Simulation summary

| compound | system | functional | remark | highest zone-center phonon frequency [cm-1] | observed |
|---|---|---|---|---|---|
| antifluorite lithia | P = 9 GPa | DFT (PBEsol) | without LO-TO splitting | 592 | Li2O (antifluorite, Fm-3m) at ambient pressure: highest zone-centre phonon 520 cm⁻¹ (powder, Raman spectroscopy) |
| diamond cubic elemental tin | ε_[111] = +2%, uniaxial | DFT (r2SCAN) | without LO-TO splitting | 186 | Sn (alpha-Sn, diamond structure, Fd-3m): highest zone-centre phonon 197 cm⁻¹ (film, Raman spectroscopy) |